Computed values

When Al₂Pd₄TiHf [P6̄m2] is calculated with PET-OMat-S (machine-learned potential), the lowest optical phonon at the zone centre (negative if imaginary) is 69.91 cm⁻¹.
When magnesium telluride [F4̄3m] (biaxial ε∥ = +0.8%, (001) plane) is calculated with LDA, the volume is 32.4 Å³ per atom. As measured, unstrained MgTe (P63mc) has a volume of 33.00 Å³/atom (diffraction).